Computed values

DFT-PBEsol predicts that cuprite Cu₂O (+3% uniaxial strain parallel to [110]) (remark: without LO-TO splitting) has a highest zone-center phonon frequency of 668 cm⁻¹. In the lab, unstrained Cu2O (cuprite, Pn-3m) shows a highest zone-centre phonon of 605 cm⁻¹ (single crystal, infrared reflectance with Kramers-Kronig transformation).
MACE-MPA-0 (machine-learned potential) predicts that MgCuO2 (space group P3m1) (remark: without LO-TO splitting) has a highest zone-center phonon frequency of 541 cm⁻¹.
PET-MAD-S 1.6+D3(BJ) (machine-learned potential) gives Mg4HgTe5 (space group Imm2) (remark: without LO-TO splitting) a highest zone-center phonon frequency of 283 cm⁻¹.
rev-vdW-DF2 gives rock-salt PbSe (remark: without LO-TO splitting) a highest zone-center phonon frequency of 41 cm⁻¹. As measured, it has a zone-centre TO phonon of 44 cm⁻¹ (NaCl type, 77 K).